First-principles data

rhombohedral ordered Cd0.4Zn0.6Se0.6Te0.4 (R3m, #160), at p = 1 GPa by PET-OMAD-S (machine-learned potential) → atomic volume 26.4 Å³/atom
Kr (P63/mmc), at 8 GPa by r2SCAN+rVV10 → atomic volume 28.2 Å³/atom
trigonal ordered Cd0.75Zn0.25S0.25Se0.75 (P3m1, #156) by PET-MAD-S 1.6 (machine-learned potential) → atomic volume 26.4 Å³/atom
KTiF2Cl2 (P4/mmm) by MACE-MPA-0 (machine-learned potential) → atomic volume 21.7 Å³/atom
monoclinic K2Te5 (C2/m, #12) by r2SCAN → atomic volume 38.0 Å³/atom
monoclinic indium oxide (C2/m, #12) by r2SCAN → atomic volume 12.3 Å³/atom; vs measured: In2O3 (R-3c): volume = 12.61 Å³/atom (diffraction)
trigonal Al2B2MoNb3 (P3m1, #156) by HSE06 → atomic volume 14.7 Å³/atom
rhombohedral ordered Sn1.5GeSi0.5N4 (R3m, #160) by PET-OMat-S (machine-learned potential) → atomic volume 11.6 Å³/atom
tetragonal Ca2Ge3InIr4 (P-4m2, #115), ε_[001] = -2.4%, uniaxial by MACE-MPA-0 (machine-learned potential) → atomic volume 19.0 Å³/atom
tetragonal CoLaPtSi2 (P4/nmm, #129), magnetic ordering: ferromagnetic by LDA → atomic volume 16.4 Å³/atom
monoclinic Ge6SSe4Te (Cm, #8) by HSE06 → atomic volume 23.7 Å³/atom
HgZn4S2Se3 (R3m), -1.6% biaxial strain in the (10-10) plane by HSE06 → atomic volume 22.6 Å³/atom